Benchmark for PrFe4As12 (Im-3)

Lattice constant a: calculated: DFT-PBEsol 8.212 Å; DFT-PBE 8.359 Å | lab: 8.312 Å (X-ray diffraction); 8.31 Å (filled skutterudite, LaFe4P12 type, single crystal, single-crystal x-ray diffraction)
Debye temperature: calculated: DFT-r2SCAN 462 K | lab: 356 K (filled skutterudite, single crystal, calorimetric)